- CoNiCu₂ (Imm2, #44), uniaxially strained by +1.5% along [001]: GGA-PBEsol DOS within ~0.2 eV of EF 1.088 states/eV per atom, Fermi velocity averaged over the Fermi surface 2.460 10⁵ m/s, spin polarization ratio near the Fermi energy -66.40 %, maximum site-projected spin moment 1.570 μ_B, strain energy per atom 1.733 meV/atom, uniaxial stress (+ tensile, − compressive) 3.421 GPa
- W2SSe3 (P2/m), +1% biaxial strain in the (001) plane: PBE+D3(BJ) cell volume per atom 19.6 Å^3/atom
- Fe₆CoPd (Amm2, #38): PET-OMat-S (machine-learned potential) cell volume per atom 12.3 Å^3/atom
- TiW (Cmmm): r²SCAN DOS within ~0.2 eV of EF 1.316 states/eV per atom, Fermi velocity averaged over the Fermi surface 4.075 10⁵ m/s
- wurtzite cadmium selenide, biaxially strained by +1.5% in the (0001) plane: GGA-PBEsol (remark: without LO-TO splitting) highest-frequency Γ mode without LO–TO splitting 183 cm-1
- ordered Hf₀.₅Zr₀.₅C (R3̄m, #166), shear strain of +1.8% between the [0001] and [11̄00] directions: GGA-PBEsol DOS within ~0.2 eV of EF 0.146 states/eV per atom, strain energy per atom 2.426 meV/atom, shear component of the stress tensor 3.462 GPa
- GaAlNP (Pmm2): GGA-PBE θD from elastic constants 551.2 K
- PbSi₇C₈ (Pm, #6): PET-OMAD-S+D3(BJ) (machine-learned potential) compression modulus 201 GPa
- rock-salt InN (Fm-3m): LDA cell volume per atom 12.4 Å^3/atom; vs expt.: InN (P63mc): volume 15.39 Å³/atom (diffraction)
- In₂GaAlO₆ (R3, #146): mBJ calculated bandgap 4.08 eV
- CdI2, sheet: GGA-PBE (remark: without LO-TO splitting) highest-frequency Γ mode without LO–TO splitting 152 cm-1
- gallium telluride, 2D form, in-plane strain: +2.4%, biaxial: LDA ionization potential (IP) 5.39 eV